DFT results

According to DFT (PBE), a (101̄0)-oriented surface of TlBiTe₂ (thallium bismuth telluride) (R3̄m, No. 166) (7.9 Å film) has a conduction band minimum below the vacuum level of 4.35 eV.
According to HSEsol, Li2GeSe2S (Cc) has a theoretical bandgap of 2.60 eV.
According to DFT (PBE), neutral interstitial hydrogen in IrCu₂ (P3̄m1, No. 164) (under -1.5% of biaxial strain in the (0001) plane ({111} on the underlying cubic axes), 27-atom cell) has a density of states within about 0.4 eV of the Fermi energy of 0.633 states/eV per atom.
According to DFT (PBE), a costibite cobalt antimony sulfide(100) slab (8.9 Å film) has a work function of 4.67 eV.
According to DFT (r2SCAN), MgHfTiO5 (Amm2) (remark: doubtful) has a conduction-band effective mass of 3.05 m_e.
At the DFT (r2SCAN) level, a thin (110)-oriented layer of TiFe (about 12 Å thick, with Ru for the outermost Fe) shows a density of states within about 0.2 eV of the Fermi energy of 0.529 states/eV per atom.
According to DFT (PBEsol), tin on the titanium site (site 3 of 3) in Hf₂Ti₅N₇ (P1̄, No. 2) (1 in 10) has a substitution energy E_sub of 6.56 eV.
According to r²SCAN+D3(BJ), indium on the tin site (site 2 of 3) in MgSnO₂ (Pm, No. 6) (1 in 6) has a net spin magnetic moment per cell of 1 μB and a max. atomic spin moment ms of 0.235 μB.
According to DFT (PBE), an In₂GaAlP₄(112̄0) slab (P3m1, No. 156) (4.0 Å film) has a conduction band minimum below the vacuum level of 3.68 eV.
At the DFT (r2SCAN) level, a neutral cadmium vacancy in CdHgS₂ (R3m, No. 160) (28-atom cell) (remark: doubtful: the moment doesn't fit the electron count, so bands are partly filled on this k-mesh) shows a net spin magnetic moment per cell of 0.777 μB and a max. atomic spin moment ms of 0.099 μB.
At the DFT (PBEsol) level, an AgCu(112̄0) slab (P3m1, No. 156) (6.9 Å film) shows a γ_surf of 1.25 J m-2.
According to hybrid DFT (HSE06), tellurium on the bromine site in a sheet of AuBr (gold(I) bromide) (25% Te) (remark: doubtful: the k-mesh, or the interpolation on it, may be too coarse) has a work function of 5.75 eV.
At the DFT (PBE) level, oxygen on the nitrogen site in a sheet of BN (boron nitride) (1 in 16) shows a net spin magnetic moment per cell of 1 μB and a max. atomic spin moment ms of 0.077 μB.
At the DFT (PBE) level, magnesium on the cobalt site in Li₂Co₃NbO₈ (R3̄m, No. 166) (1 in 6) shows a substitution energy E_sub of -3.02 eV.
At the hybrid DFT (HSE06) level, a chalcopyrite copper indium diselenide(110) slab (8.2 Å film) shows an IP of 5.68 eV. As measured, CuInSe2 (I-42d) has an ionisation energy of 5.65 eV (single crystal, (011) face, photoelectron spectroscopy).
At the PBEsol+D3(BJ) level, phosphorus on the carbon site in 2H-silicon carbide (1 in 24) shows a theoretical widest gap in the density of states around EF of 1.900 eV and a theoretical energy separation between the highest filled and lowest empty states of 0.000 eV. In the lab, undoped SiC (2H, P63mc) shows a band gap of 3.3 eV.
According to DFT (PBE), PtAuSn₄ (R3̄m, No. 166) has a lattice parameter a of 4.703 Å and a cell length c of 23.25 Å.
According to DFT (r2SCAN), an Al₄AsSb₃(112̄0) slab (R3m, No. 160) (10.7 Å film) has an average nearest-neighbor distance of 2.573 Å, a geometric slab thickness excluding atomic radii of 9.302 Å and a minimum nearest-neighbour distance of 2.409 Å.
At the DFT (PBEsol) level, NiPt (P6̄m2, No. 187) shows a formation energy of -0.01 eV per atom. In the lab, NiPt (P4/mmm) shows a formation enthalpy of -19 kJ/mol (298 K, calorimetry).
According to PBE+D3(BJ), In₃GaSe₃S (Pm, No. 6) has a directionally averaged hole effective mass (harmonic mean) of 0.163 m_e, a Hill shear modulus of 16.47 GPa, a VRH Young's modulus of 41.40 GPa and a ν (Hill average) of 0.257.
According to PBE+D3(BJ), a 2D sheet of TiSn₂S₆ (C2/m, No. 12) (1 layer) has a conduction-band effective mass of 0.77 m_e.
According to DFT (PBE), InAl₃N₂As₂ (Pm, No. 6) has a formation energy of -0.40 eV per atom.
At the LDA (VWN) level, SnZrS₄ (P2/m, No. 10) shows a theoretical bandgap of 0.00 eV.
At the PBE0@PBE level, the (101) surface of HfSnO4 (I41/amd) (9.7 Å film) shows an IP of 8.08 eV.
According to RPBE, Mo substituting for Pd in PdTe2 (P-3m1) (under -1% of biaxial strain in the (0001) plane, 11.1% Mo) has a density of states within about 0.4 eV of the Fermi energy of 0.504 states/eV per atom.
At the PBE+D3(BJ) level, a 2D sheet of ScSbSeTe₂ (Cm, No. 8) (1 layer) shows an IP of 4.74 eV.
At the DFT (PBEsol) level, a MoFe₂B₄(001) slab (Immm, No. 71) (18.8 Å film) shows a γ_surf of 2.74 J m-2.
According to hybrid DFT (HSE06), a CdHgSe₂(110) slab (Pmn2₁, No. 31) (11.4 Å film) has an IP of 6.03 eV.
At the DFT (PBEsol) level, CoNiZrTiO₆ (R3, No. 146) shows a mass density of 5.587 g/cm3, an average nearest-neighbor distance of 1.969 Å, a lattice parameter a of 5.166 Å, a cell length c of 13.61 Å, an average distance from Ti to its 6 nearest neighbors of 1.984 Å and an average distance from Zr to its 6 nearest neighbors of 2.107 Å.
According to DFT (PBE), the neutral boron self-interstitial in Rh₅PtB₆ (R32, No. 155) (24-atom cell) has a density of states within about 0.4 eV of the Fermi energy of 0.297 states/eV per atom.
According to DFT (PBEsol), Zn₂HfSnO₆ (R3, No. 146) (remark: doubtful) has a directionally averaged hole effective mass (harmonic mean) of 3.703 m_e.
At the DFT (PBE) level, a CoAl₂(101̄0) slab (P3̄m1, No. 164) (9.5 Å film) shows a work function of 4.19 eV.